DFT results

compound & space group & system & theory & remark & result & experiment \\
\hline
CH₇Ga₃O & #2 & - & r2SCAN+D3(BJ) & doubtful & electron effective mass 1.29 electron masses & - \\
Pb₂Sn₆Se₇S & #8 & under biaxial strain of +2% in the (010) plane & hybrid DFT (HSE06) & - & computed smallest direct gap 1.035 eV & - \\
HfMoW₂Si₄ & #47 & - & PBEsol+DMFT & - & largest lasting moment of a d shell in the paramagnet 0.096 μB; largest instantaneous moment of a d shell 1.713 μB; mass enhancement of the quasiparticles 1.030 & - \\
InGa₃N₃Sb & #8 & under biaxial strain of +1.2% in the (001) plane & DFT (r2SCAN) & - & longest distance from In to its first shell of neighbours 2.470 Å; strain normal to the (001) plane -1.280 % & - \\
Cs2NaMnH6 & P-3m1 & spins 120° spiral & DFT (PBEsol) & - & mean distance to the nearest neighbour 2.003 Å & - \\
PoCl₂ & #225 & - & r2SCAN+SOC & doubtful: it includes the strain energy of another functional's geometry & formation energy -0.52 eV per atom & - \\
NiCu2 & P-3m1 & - & DFT (r2SCAN) & - & lattice constant a 2.497 Å; lattice constant c 6.144 Å; density 9.300 g/cm³; mean distance to the nearest neighbour 2.490 Å & - \\
KInC₂O₆ & #148 & - & PBEsol+D3(BJ) & doubtful & hole mass (harmonic mean over directions) 3.617 m_e & - \\
zirconium monogermanide & #194 & starting prototype: NiAs & DFT (r2SCAN) & - & density of states within about 0.2 eV of the Fermi level 0.340 states/eV per atom; mean Fermi velocity 4.642 10⁵ m/s; energy relative to the Pnma structure 197.8 meV/atom & - \\
NpOs2Si2 & I4/mmm & - & DFT (r2SCAN) & - & formation energy -0.68 eV per atom & - \\
C₄₈H₂₀Cl₄ & #2 & under 2 GPa & PET-MAD-S 1.6+D3(BJ) (machine-learned potential) & without LO-TO splitting & highest zone-center phonon 3286 cm⁻¹ & - \\
VAu₂ & #63 & under biaxial strain of -1.5% in the (001) plane & DFT (PBEsol) & - & lattice constant a 8.291 Å; lattice constant b 4.707 Å; lattice constant c 4.819 Å; density 15.71 g/cm³; mean distance to the nearest neighbour 2.706 Å; shortest distance from V to its first shell of neighbours 2.706 Å & VAu2 (Cmcm): a = 8.482, b = 4.81, c = 4.684 Å (diffraction, on the paper's own axes) \\
MnBiO₃ & #221 & - & AM05 & - & volume 11.4 Å³ per atom & - \\
Rb₂LiAlH₆ & #225 & - & DFT (r2SCAN) & - & volume 13.1 Å³ per atom & - \\
Zr₅TaSiC₃ & #156 & - & DFT (r2SCAN) & - & density of states within about 0.2 eV of the Fermi level 0.518 states/eV per atom & - \\
BaAl₄ & #139 & under biaxial strain of -1.5% in the (001) plane & SCAN & - & volume 22.9 Å³ per atom & - \\